Calculated properties

## tetragonal TiPd2 [I4/mmm], uniaxial strain ε = +1% along [100]
HSE06 hybrid DFT results
calculated band gap Eg: 0.00 eV

## MgHfPtPd [F-43m]
SevenNet-l3i5 (machine-learned potential) results
remark: without LO-TO splitting
highest phonon wavenumber at q = 0 (without LO–TO splitting): 243 cm⁻¹

## rhombohedral GaSb3Se4Te2 [R3m], +0.8% biaxial strain parallel to (0001)
rVV10 results
lowest zone-center optical phonon frequency (negative if imaginary): -27.14 cm⁻¹

## trigonal SrLaPt2Sb2 [P-3m1]
SevenNet-l3i5 (machine-learned potential) results
single-crystal elastic constant C44: 19.11 GPa
ν_VRH: 0.372
polycrystalline longitudinal sound velocity: 3.340 km s⁻¹
speed of sound (shear waves, polycrystal): 1.508 km s⁻¹
Debye temperature from elastic constants: 169.5 K

## tetragonal YRu2GeSi [I4mm]
GGA-PBEsol results
remark: without LO-TO splitting
highest phonon wavenumber at q = 0 (without LO–TO splitting): 402 cm⁻¹

## rhombohedral BaAuCuZn [R3m]
GGA-PBEsol results
bulk elastic modulus: 53 GPa

## orthorhombic Zr3MoIr2 [Cmmm]
HSE06 hybrid DFT results
average DOS within approximately ±0.2 eV of the Fermi level: 0.296 states/eV per atom
Voigt–Reuss–Hill shear modulus: 85.19 GPa
E_VRH: 223.7 GPa
ν_VRH: 0.313
polycrystalline longitudinal sound velocity: 5.153 km s⁻¹
speed of sound (shear waves, polycrystal): 2.691 km s⁻¹

## monoclinic IrRhPt10 [C2/m], +1.5% biaxial strain parallel to (001)
GGA-PBEsol results
V/N: 15.0 A^3/atom

## AlIn3Se4 [Pm-3m]
SOGGA results
V/N: 23.1 A^3/atom

## rhombohedral AcGaF6 [R-3m], under an applied pressure of 8 GPa
HSE06 hybrid DFT results
calculated direct band gap: 9.006 eV

## hexagonal Ti3Mo3Ge2Si [P-62m], uniaxial strain ε = +1% along [0001]
r2SCAN meta-GGA results
V/N: 15.5 A^3/atom

## orthorhombic Sn2Mo2CGe3 [Pmm2]
GGA-PBEsol results
lowest zone-center optical phonon frequency (negative if imaginary): -91.82 cm⁻¹

## La2O3 [Pbcn]
GGA-PBEsol results
lowest zone-center optical phonon frequency (negative if imaginary): 63.79 cm⁻¹
ε∞ (isotropic average): 4.703
mean long-wavelength refractive index: 2.169
measured: La2O3 (P-3m1): electronic permittivity = 4 (refractive index squared), refractive index = 2.03 (at 589 nm, only one index listed)

## rhombohedral GeSi7 [R3m]
r2SCAN meta-GGA results
V/N: 20.4 A^3/atom

## Sr2SnO4 [Cmce], -3% biaxial strain in the (100) plane, other dimensions held
GGA-PBEsol results
strain energy Es: 27.21 meV per atom
mean in-plane normal stress in the tension-positive convention: -10.62 GPa

## orthorhombic BeZn4SeTe4 [Imm2], -0.75% biaxial strain parallel to (001)
GGA-PBEsol results
remark: without LO-TO splitting
highest phonon wavenumber at q = 0 (without LO–TO splitting): 454 cm⁻¹

## orthorhombic Ta3Ru4Cu [Pmmm], uniaxial strain ε = +4.5% along [001]
GGA-PBEsol results
calculated band gap Eg: 0.00 eV

## monoclinic Ba2CaWO6 [C2/m]
r2SCAN-L results
V/N: 14.9 A^3/atom
measured: Ba2CaWO6 (I4/m): volume = 14.81 Å³/atom (diffraction)

## 1T-SnSe2 [P-3m1]
DFT-LDA results
remark: without LO-TO splitting
highest phonon wavenumber at q = 0 (without LO–TO splitting): 245 cm⁻¹

## ScCuS2 [P-421m]
optB88-vdW results
V/N: 17.8 A^3/atom
measured: ScCuS2 (P3m1): volume = 18.40 Å³/atom (diffraction)

## MgZn2O3 [P-4m2]
r2SCAN meta-GGA results
V/N: 11.8 A^3/atom

## triclinic YO2 [P-1]
r2SCAN meta-GGA results
V/N: 13.4 A^3/atom
measured: YO2 (P21/c): volume = 17.16 Å³/atom (diffraction)

## trigonal Se, -2.25% biaxial strain parallel to (10-10)
rVV10 results
remark: without LO-TO splitting
highest phonon wavenumber at q = 0 (without LO–TO splitting): 201 cm⁻¹
measured: unstrained Se (trigonal selenium, P3121): highest zone-centre phonon = 237 cm⁻¹ (single crystal, A1, Raman)

## tetragonal ZrPdNiSi2 [I-4m2]
HSE06 hybrid DFT results
average DOS within approximately ±0.2 eV of the Fermi level: 0.390 states/eV per atom
Voigt–Reuss–Hill shear modulus: 73.32 GPa
E_VRH: 193.4 GPa
single-crystal elastic constant C11: 239.7 GPa
single-crystal elastic constant C12: 124.2 GPa
single-crystal elastic constant C13: 149.9 GPa